{"compound": "PbHfO2S", "space_group": "P4/mmm", "system": "at 6 GPa", "method": "LDA", "theoretical Eg [eV]": 1.16}
{"compound": "zirconium niobium phosphide ZrNbP", "space_group": "Pnma, no. 62", "method": "PBEsol", "theoretical Eg [eV]": 0.00}
{"compound": "hafnium titanium oxide HfTiO4", "space_group": "P4/nbm, no. 125", "system": "(001) plane strained biaxially by -2.4%", "experiment": "HfTiO4 (orthorhombic, Pbcn): optical gap = 3.42 eV (film, as deposited, indirect allowed transition, XPS Hf:Ti 0.48:0.52, optical absorption)", "method": "PBEsol", "theoretical Eg [eV]": 2.93}
{"compound": "Cu3Al5 intermetallic", "space_group": "Pm, no. 6", "method": "PBEsol", "theoretical Eg [eV]": 0.00}
{"compound": "tantalum niobium tungsten selenide TaNbW2Se8", "space_group": "Pmm2, no. 25", "system": "(010) plane strained biaxially by -1.2%", "method": "LDA", "theoretical Eg [eV]": 0.00}
{"compound": "hafnium titanium aluminum nitride HfTi3AlN3", "space_group": "P-6m2, no. 187", "system": "-2% uniaxial deformation along [11-20]", "method": "PBE", "theoretical Eg [eV]": 0.00}
{"compound": "chromium silicide CrSi2", "space_group": "P6422, no. 181", "experiment": "band gap = 0.4 eV (hexagonal C40, quoted from earlier experiments)", "method": "PW91", "theoretical Eg [eV]": 0.34}
{"compound": "InGaSTe", "space_group": "Pm", "method": "HSE06@PBE", "theoretical Eg [eV]": 1.61}
{"compound": "TaVO5", "space_group": "P21/m", "system": "at 10 GPa", "method": "r²SCANh", "theoretical Eg [eV]": 2.70}
{"compound": "rock-salt BaS", "space_group": "Fm-3m, no. 225", "system": "(001) plane strained biaxially by +1.5%", "experiment": "unstrained BaS (NaCl structure, Fm-3m): band gap = 3.81 eV (2 K, indirect, X-Gamma)", "method": "PBE", "theoretical Eg [eV]": 2.21}
{"compound": "WSeTe", "space_group": "P-6m2, no. 187", "system": "(0001) plane strained biaxially by +1.5%", "method": "LDA", "theoretical Eg [eV]": 0.52}
{"compound": "In2Ga2SSe3", "space_group": "P3m1, no. 156", "system": "(0001) plane strained biaxially by +2%", "method": "GW (G0W0@PBE)", "remark": "doubtful: the step to a band edge, which was taken from another method's bands, may not hold here", "theoretical Eg [eV]": 0.24}
{"compound": "tungsten molybdenum nitride WMoN2", "space_group": "P-3m1, no. 164", "system": "(0001) plane strained biaxially by +1%", "method": "LDA", "theoretical Eg [eV]": 0.00}
{"compound": "PbCaZr2O6", "space_group": "P4/mmm", "method": "HSE06@PBE", "theoretical Eg [eV]": 4.34}
{"compound": "indium copper oxide InCu7O4", "space_group": "C2/m, no. 12", "system": "(100) plane strained biaxially by -3%", "method": "PBEsol", "theoretical Eg [eV]": 0.15}
{"compound": "TaNbC", "space_group": "P3m1", "system": "-0.75% biaxial strain in the (0001) plane", "method": "r²SCAN", "theoretical Eg [eV]": 0.00}
{"compound": "copper indium gallium oxide Cu2InGaO4", "space_group": "P-6m2, no. 187", "system": "+1.5% uniaxial deformation along [0001]", "method": "PBE", "theoretical Eg [eV]": 0.25}
{"compound": "titanium molybdenum chromium boride TiMo2CrB4", "space_group": "Amm2, no. 38", "method": "r²SCAN", "theoretical Eg [eV]": 0.00}
{"compound": "SnSrTi2O6", "space_group": "Amm2", "method": "r²SCAN", "theoretical Eg [eV]": 1.98}
{"compound": "hafnium zirconium oxide Hf3ZrO8", "space_group": "P-42m, no. 111", "system": "(001) plane strained biaxially by -2.25%", "method": "r²SCAN", "theoretical Eg [eV]": 5.14}
{"compound": "manganese mercury sulfide MnHgS2", "space_group": "P3m1, no. 156", "system": "in the CdHgS2 lattice", "method": "LDA", "theoretical Eg [eV]": 0.00}
{"compound": "Mg2SnGeO6", "space_group": "Cm, no. 8", "method": "LAK", "theoretical Eg [eV]": 1.06}
{"compound": "Mo4S5Se3", "space_group": "Pm, no. 6", "method": "GFN1-xTB (tight binding)", "remark": "doubtful: it relaxed to a cell whose proportions differ from the given one's by over 8%", "theoretical Eg [eV]": 0.93}
{"compound": "In3PSb2", "space_group": "I4/mmm, no. 139", "system": "-0.8% uniaxial deformation along [001]", "method": "PBE", "theoretical Eg [eV]": 0.00}
{"compound": "PbZrO3", "space_group": "P4mm", "method": "HSE06@PBE", "theoretical Eg [eV]": 3.21}
{"compound": "beta-Si3N4", "space_group": "P63/m, no. 176", "experiment": "Si3N4 (amorphous): band gap = 5.0 eV (stoichiometric)", "method": "HSE06@PBE", "theoretical Eg [eV]": 5.71}
{"compound": "TiSiO4", "space_group": "Cmmm, no. 65", "system": "(001) plane strained biaxially by +1.5%", "method": "PBE", "theoretical Eg [eV]": 1.14}
{"compound": "Mn2PtGa intermetallic", "space_group": "Pmmm, no. 47", "system": "-2% uniaxial deformation along [010]", "method": "PBEsol", "theoretical Eg [eV]": 0.00}
{"compound": "Nb3CS2", "space_group": "P-3m1, no. 164", "system": "at 12 GPa", "method": "PBEsol", "theoretical Eg [eV]": 0.00}
{"compound": "vanadium cobalt silicide VCoSi", "space_group": "F-43m, no. 216", "system": "(001) plane strained biaxially by +1%", "method": "GW (G0W0@PBE)", "theoretical Eg [eV]": 0.76}
{"compound": "NaCl-type CaTe", "experiment": "optical gap = 4.1 eV", "method": "PBE0", "theoretical Eg [eV]": 3.14}
{"compound": "Ge3Si3N8", "space_group": "P31c", "system": "+3% biaxial strain in the (0001) plane", "method": "WC", "theoretical Eg [eV]": 2.85}